DFT results

| Formula | Space group | System | Functional | Remark | Result | experiment |
|---|---|---|---|---|---|---|
| Cs2Tl3I5 | C2/m | - | HSE06 hybrid DFT | - | average distance between I and its 2 nearest neighbours 3.481 Å | - |
| Rb2K4Tl2SeCl7 | C2/m | close pair | r²SCAN+D3(BJ)-ATM | doubtful: it includes the strain energy of another functional's geometry | defect pairing energy (negative when pairing is favourable) -0.619 eV | - |
| SrGaP | Pnma | - | r2SCAN meta-GGA | - | formation enthalpy -0.95 eV per atom | - |
| LaTaN2O (0 1 0) | Pbcm | 11.2 Å film | TM | - | computed min. direct gap 1.807 eV | bulk LaTaN2O (alloy, Imma): band gap 2.0 eV (optical measurement) |
| Ba2Pt4InSn | P-3m1 | - | HSE12 | - | computed E_g 0.00 eV | - |
| RbPS3 | Immm | - | DD-r²SCANH | - | computed maximum gap around the Fermi energy 4.253 eV; computed energy separation between the highest filled and lowest empty states 4.253 eV | - |
| PdPt3S4 | P42/m | P substituting for S, 1 in 16 | HSE06 hybrid DFT | doubtful | net magnetic moment of the simulation cell (spin only) 1 Bohr magnetons | - |
| HgGa4Sb4Se | R3m | Ge substituting for Ga (site 4 of 4), 1 in 16 | DFT-LDA | doubtful: it includes the strain energy of another functional's geometry | substitution energy E_sub 1.00 eV | - |
| SrAgBiSe3 (0 1 0) | P21/m | 6.3 Å film | DFT (PBEsol) | - | ionization energy 4.75 eV | - |
| YAgOSe (11-20) | R-3m | 3.9 Å film | DFT-LDA | - | computed E_g 1.34 eV | - |
| SeS7 | P1 | - | r²SCAN+D3(BJ) | - | hole effective mass m_h* harmonically averaged over directions 0.903 m₀; mixing energy relative to Se and S in the C2221 structure 7.738 meV/atom | - |
| ordered Sr0.5Ca0.5Y2S4 | R3m | neutral sulfur vacancy (V_S) (next to 1 Ca, 1 Sr and 2 Y), 28-atom cell, from the pure elements | r2SCAN meta-GGA | - | defect formation enthalpy ΔH_f 5.00 eV | - |